Simulation summary

Formula	Symmetry	Case	experiment	Method	Remark	Result
BaCoTe2O8	C2/m	(100) surface, 4.2 Å film	-	DFT-PBEsol	-	calculated band gap 0.0 eV
IrCu3	P63/mmc	(10-10) surface, 13.4 Å film	-	DFT-r2SCAN	-	density of states within about 0.2 eV of the Fermi level 0.941 states/eV per atom
Ir8In	I4/mmm	Ni at the Ir position (next to 2 In and 10 Ir), 1 in 24	-	DFT-r2SCAN	-	density of states within about 0.4 eV of the Fermi level 1.095 states/eV per atom
lanthanum(III) tungstate (La2W3O12)	C2/c	Sc at the La position, 1 in 4	-	vdW-DF2	doubtful: it includes the strain energy of another functional's geometry	substitution energy 1.6 eV
Si4C3Ge	Pmn21	neutral Si-site vacancy (next to 3 C), 32-atom cell	-	DFT-PBEsol	-	density of states within about 0.4 eV of the Fermi level 0.119 states/eV per atom
CdI2-type VBr2	P-3m1	sheet, 2 layers	-	rVV10	not the ground state	largest spin moment on one atom 2.686 μB
Rh2Co	P-3m1	-	-	DFT-PBEsol	-	bulk modulus 269 GPa
Ca2Pd3AuSi4	P-4m2	neutral Ca vacancy, 40-atom cell	-	DFT-PBEsol	-	density of states within about 0.4 eV of the Fermi level 0.485 states/eV per atom
Nb2CSi	P63/mmc	(11-20) surface, 6.4 Å film	-	DFT-r2SCAN	-	work function 4.0 eV
fergusonite YNbO4	C2/c	Pb substituting for Y, 1 in 4	undoped YNbO4 (monoclinic fergusonite, C2/c): band gap = 4.55 eV (powder, UV-vis diffuse reflectance)	DFT-HSE06	-	calculated widest gap near the Fermi level 2.981 eV; calculated gap between filled and empty levels 0.000 eV
VCrPd14	P4/mmm	neutral Pd-site vacancy (site 3 of 5), 32-atom cell, from the pure elements	-	DFT-HSE06	doubtful: it includes the strain energy of another functional's geometry	formation energy 1.1 eV
double perovskite Ca2ScSbO6	-	-	-	HISS+SOC	-	calculated smallest direct gap 7.050 eV